Calculated properties

1. AuPSe (Pca2_1): HSE06 calculated smallest direct gap 1.11 eV, calculated Eg (with SOC) 0.72 eV, calculated direct band gap with SOC 1.13 eV
2. barium trisulfide (P-42_1m): GW (G0W0 from r2SCAN) calculated smallest direct gap 3.03 eV, quasiparticle weight at the valence band maximum 0.77, quasiparticle weight at the conduction band minimum 0.79, calculated Eg (with SOC) 3.01 eV, calculated direct band gap with SOC 3.01 eV; vs experiment: BaS3 (P-421m): optical gap 2.6 eV (give or take 0.1, at room temperature, from a Tauc plot of transmittance, on a polycrystalline film), band gap 2.51 eV (nanostructure, diffuse reflectance)
3. cesium rubidium ruthenium oxide (Cs2Rb2RuO4) (C2/m): HSE06 calculated smallest direct gap 2.07 eV
4. Li2Zr(PO4)2 (P-3): HSE06 calculated smallest direct gap 5.71 eV, calculated Eg (with SOC) 5.66 eV
5. francium palladium phosphide (Fr2PdP2) (Cmcm): r2SCAN+rVV10 calculated smallest direct gap 1.21 eV, calculated Eg (with SOC) 1.03 eV, calculated direct band gap with SOC 1.19 eV
6. ordered Na0.5Li0.5NO3 (C2/c): HSE06 calculated smallest direct gap 5.02 eV, calculated Eg (with SOC) 5.01 eV
7. tantalum pentoxide (Cm): HSE06 calculated smallest direct gap 4.76 eV, calculated Eg (with SOC) 4.64 eV, calculated direct band gap with SOC 4.72 eV; vs experiment: Ta2O5 (Amm2): band gap 4.0 eV (powder, diffuse reflectance); Ta2O5 (phase not stated): band gap 4.1 eV (approximate value)
8. strontium gallium rhodium oxide (Sr2GaRhO5) (Cmc2_1): r²SCAN calculated smallest direct gap 1.66 eV